Experimentally, HgS (F-43m) has an optical gap of 0.54 eV (film, absorption edge from transmission and reflection). According to vdW-DF3-opt2, β-HgS (space group F-43m) has a calculated bandgap energy of 0.00 eV. At the rVV10 level, orthorhombic CuGeO3 (space group Pmma) (remark: not the ground state) shows a maximum spin magnetic moment on a single atom of 0.646 μB. According to PET-MAD-S 1.6+D3(BJ) (machine-learned potential), MgNbOsGa (space group F-43m) has a G_H of 84.37 GPa, a polycrystalline Young's modulus (Hill) of 221.3 GPa, a stiffness matrix element C11 of 265.1 GPa, a stiffness matrix element C12 of 161.0 GPa, a stiffness matrix element C44 of 116.6 GPa and a Hill-averaged Poisson ratio of 0.311. At the PET-MAD-S 1.6 (machine-learned potential) level, Ag2TiSTe2 (space group Cmc21) (remark: doubtful: the cells may differ in a second way, such as a distortion that only some of them made, so their differences needn't come from the stated change) shows a Γ-point frequency of the computational cell's topmost phonon branch of 377.3 cm^-1. According to mBEEF, CuGeRh2 (space group Fm-3m) has a formation energy per atom of -0.45 eV/atom. According to r²SCAN, GaHfZr (space group P4/nmm) has a formation energy per atom of -0.43 eV/atom. According to HSE12, SSc2Se2 (space group Immm) (at 1 GPa) has a calculated lowest direct band-gap energy E_dir of 2.151 eV. At the MACE-MPA-0 (machine-learned potential) level, CoGeMn2 (space group F-43m) (+4.5% [110]/[001] shear strain) shows a lowest zone-center optical phonon frequency (negative if imaginary) of 188.9 cm^-1. Experimentally, unstrained Bi2S3 (Pnma) has a band gap of 1.3 eV (direct). According to HSE06+D3(BJ), bismuthinite (Bi2S3) (space group Pnma) (+0.75% equibiaxial strain in (100)) has a calculated bandgap energy of 1.88 eV. According to PET-OMat-S (machine-learned potential), AsCoZr (space group F-43m) (+1.2% equibiaxial strain in (001)) has a total energy per atom referenced to zero strain of 4.052 meV/atom and an average in-plane stress (tensile positive) of 3.254 GPa. At the rVV10 level, CuLa2Zn (space group R3m) (remark: without LO-TO splitting) shows an ω_max(Γ) of 180 cm^-1. According to GGA-PBEsol, LiSTeY (space group R-3m) has a lowest zone-center optical phonon frequency (negative if imaginary) of 57.99 cm^-1, a mean high-frequency relative permittivity of 7.043, an orientationally averaged refractive index in the long-wavelength limit of 2.654 and an optical anisotropy Δn (n_e − n_o) of -0.040.